Computed values

crystal & symmetry & functional & one-third of the trace of the high-frequency dielectric tensor & mean long-wavelength refractive index & Δn (n$_{e}$ − n$_{o}$) & experimental value \\
\hline
Pb2ZrTiO6 & P4mm & GGA-PBE & 6.171 & 2.484 & -0.085 & PbZr0.5Ti0.5O3 (alloy, P4mm): refractive index 2.54 (film, ellipsometry at 633 nm); PbZr0.5Ti0.5O3 (perovskite, P4mm): electronic permittivity 5.64 (film, spectroscopic ellipsometry) \\